BaZnIn3 (space group I4mm) / DFT-r2SCAN / volume per atom: 27.4 Å³/atom
YPdSb (space group F-43m), (100)-oriented surface / r²SCAN+rVV10 / workfunction: 3.56 eV
LiZnP (space group P6<sub>3</sub>mc) / DFT-HSE06 / calculated electronic band gap: 1.98 eV; vs observed: LiZnP (F-43m): band gap 2.04 eV (optical measurement at room temperature)
RbLaSe<sub>2</sub> (space group R-3m) / r²SCAN+rVV10 / formation energy per atom: -2.09 eV/atom
alpha-Li<sub>2</sub>O / r²SCAN, harmonic / edge wavenumber ratio ν<sub>high</sub>/ν<sub>low</sub> for the first gap in the r2SCAN lattice vibration spectrum (1 in the absence of a gap): 1 / highest r2SCAN phonon frequency: 745 cm-1 / r2SCAN frequency of the lowest optical mode at Γ (negative values denote imaginary frequencies): 459 cm-1
SmPt2Si2 (space group P4/nmm), (100) surface / DFT-r2SCAN / workfunction: 4.23 eV
HfNCl (space group R-3m) / r²SCAN+D4, averaged at 300 K / avg. m<sub>h</sub>*: 1.31 m₀
Tl<sub>2</sub>CdSnSe<sub>4</sub> (space group I-42m), start: r²SCAN / GW (G0W0@r²SCAN) / calculated electronic band gap: 1.54 eV; vs observed: band gap 1.32 eV (300 K, optical absorption)
K4BeBi2 (space group R-3m) / r²SCAN+rVV10 / volume per atom: 41.5 Å³/atom
ScOI (space group C2/m) / r²SCAN+D4 / m*<sub>DOS</sub>,e: 3.75 m₀ / minimum CB to CB+1 separation ΔE<sub>min</sub> around the CBM: 0.01 eV / m*<sub>e</sub> along the lightest axis: 0.93 m₀ / heaviest principal electron mass: 44.81 m₀ / energy of the next band above the CBM at the same k-point, relative to the CBM: 0.03 eV / hole DOS mass: 3.19 m₀
La2CCl (space group R-3m) / DFT-PBEsol / phonon-limited (1/ρ)(dρ/dT) at room temperature: 0.38 % per K
TaBeB (space group P-6m2) / PBEsol with the coupling to phonons / electronic heat capacity coefficient γ<sub>el</sub>: 0.39 mJ/(mol K²)
Zn<sub>3</sub>BeSe<sub>4</sub> (space group P-43m) / DFT-r2SCAN / high-frequency dielectric constant ε<sub>∞</sub>: 6.17
antiperovskite Ti<sub>3</sub>InN / DFT-r2SCAN / maximum local magnetic moment: 0.38 μB / volume magnetization μ<sub>0M</sub>: 0.00 T / spin polarization ratio at the Fermi energy (absolute value): 0.0 % / energy advantage of parallel spin alignment over the best alternative arrangement: -8 meV per magnetic atom
KGaSi (space group P6<sub>3</sub>/mmc) / G0W0@r²SCAN (with r²SCAN's spin-orbit coupling added) / calculated lowest direct G₀W₀ quasiparticle gap including SOC: 0.98 eV / calculated energy of the minimum direct gap above E<sub>g</sub> in G₀W₀ with SO coupling: 0.26 eV
Cs<sub>2</sub>TlAlF<sub>6</sub> (space group Fm-3m) / DFT-r2SCAN / magnetic moment per atom: 0.00 Bohr magnetons per atom